Calculated properties

- Sb₂Te₃ (antimony telluride) (#166), at 6 GPa: PBE+D4 (remark: without LO-TO splitting) top zone-centre optical mode 183 cm-1 [expt.: Sb2Te3 (rhombohedral layered tetradymite type, R-3m) at ambient pressure: highest zone-centre phonon 165.3 cm⁻¹ (single crystal, 300 K, Raman spectroscopy)]
- ScP₂S₄I (#123), at 6 GPa: PET-MAD-S 1.6 (machine-learned potential) V/N 22.5 Å³ per atom
- Hf₂Ti₅N₇ (#12), C2/m-type order, 48% pairs of dissimilar atoms: LDA (VWN) theoretical energy band gap 0.00 eV
- Ge (germanium), at 1.5 GPa: GFN1-xTB (tight binding) V/N 23.9 Å³ per atom [expt.: Ge (Fd-3m) at ambient pressure: volume 22.64 Å³/atom (298 K, diffraction)]
- InGaAlN₃ (#156), +0.75% equibiaxial strain in (112̄0): PBE lowest Γ-point phonon frequency excluding acoustic modes (imaginary reported as negative) 104.8 cm-1, relative permittivity εr (electronic contribution, averaged over directions) 8.122, long-wavelength index of refraction (isotropic average) 2.850
- hcp Cu (P63/mmc), +2% biaxial strain in the (0001) plane, other dimensions held: GFN1-xTB (tight binding) E_strain 5.575 meV/atom, average of the two in-plane principal stresses (tension taken as positive) 2.883 GPa
- AgCu3O2 (R-3m): HSE06 theoretical energy band gap 1.92 eV
- BN (boron nitride) (#187), +3% equibiaxial strain in (0001): r2SCAN+rVV10 lowest Γ-point phonon frequency excluding acoustic modes (imaginary reported as negative) 58.11 cm-1
- ordered Ta₁.₅Nb₁.₅C₂ (#156), cell parameters taken from Hf₃Nb₃C₄: r2SCAN (remark: doubtful: the average over energy may be far from the value at the Fermi level itself, and can even change the other way) N(E) within ~0.2 eV of EF 0.613 states/eV per atom
- Sr2NiWO6 (I4/m): PBE+U E_form -2.62 eV atom⁻¹
- MoSeS (C2/m), +2% biaxial strain in the (100) plane: PET-OMat-S+D3(BJ) (machine-learned potential) E_strain 10.25 meV/atom, average of the two in-plane principal stresses (tension taken as positive) 4.353 GPa
- Dion–Jacobson layered perovskite CsLaNb₂O₇: RPBE theoretical minimum direct band gap 1.929 eV
- W₃GeSi₅ (#42): SevenNet-0 (machine-learned potential) E_form -0.33 eV atom⁻¹
- CuPt-ordered Ga2PAs (R3m), +1% uniaxial strain along [11-20]: MACE-MPA-0+D3(BJ) (machine-learned potential) (remark: without LO-TO splitting) top zone-centre optical mode 347 cm-1
- SC16 copper(I) bromide, at 2 GPa: PBEsol (remark: without LO-TO splitting) top zone-centre optical mode 210 cm-1 [expt.: CuBr (F-43m) at ambient pressure: highest zone-centre phonon 138 cm⁻¹ (single crystal, 80 K, Raman)]
- LaAgSeTe (#14): WC conduction-band effective mass 0.25 m_0
- In₂GaSb₂As (#44): LDA (remark: without LO-TO splitting) top zone-centre optical mode 225 cm-1
- Ga₄N₂PAs (#121), +2% equibiaxial strain in (110): PBEsol E_strain 7.955 meV/atom, average of the two in-plane principal stresses (tension taken as positive) 3.898 GPa
- TaRu₂Ag (#225): SevenNet-l3i5 (machine-learned potential) V/N 15.9 Å³ per atom
- KFeF4 (Cmcm): PBE+U V/N 16.0 Å³ per atom [expt.: KFeF4 (Pmn21): volume 15.11 Å³/atom (diffraction)]
- Ge₅C₃ (#156): PBE N(E) within ~0.2 eV of EF 0.265 states/eV per atom
- ordered Sn₀.₃₇₅Si₀.₆₂₅ (#215), uniaxially strained by +1.2% along [111]: MACE-MPA-0 (machine-learned potential) V/N 25.8 Å³ per atom
- β-germanium nitride (#176): PBE V/N 12.7 Å³ per atom
- BaPbHf₂O₆ (#38): PBE directional harmonic mean hole mass ⟨1/mh*⟩⁻¹ 1.618 m_0
- InCu₇O₄ (#10): PBE E_form -0.43 eV atom⁻¹
- Y2Ru2GeSi (Pmn21): PET-OMAD-S (machine-learned potential) V/N 17.8 Å³ per atom
- GdRuNiSi₂ (#119), uniaxially strained by +2.25% along [001]: r2SCAN N(E) within ~0.2 eV of EF 0.417 states/eV per atom, near-EF spin polarization 3.05 %, maximum local spin moment 6.839 μ_B
- NaZnHBr2 (Pmmm), at 5 GPa: HSE06@PBE theoretical energy band gap 2.57 eV
- LaCrTeO₆ (#149): MACE-MPA-0 (machine-learned potential) configurational energy (P3̄1c ordering taken as zero) 8.328 meV/atom
- BaPbTi₂O₆ (#38): PBEsol conduction-band effective mass 0.75 m_0
- Ba₂SrTi₃O₉ (#99), +2.4% equibiaxial strain in (001): PBEsol (remark: doubtful) directional harmonic mean hole mass ⟨1/mh*⟩⁻¹ 1.188 m_0
- cubic PbTiO3 (Pm-3m): HSEsol theoretical minimum direct band gap 2.717 eV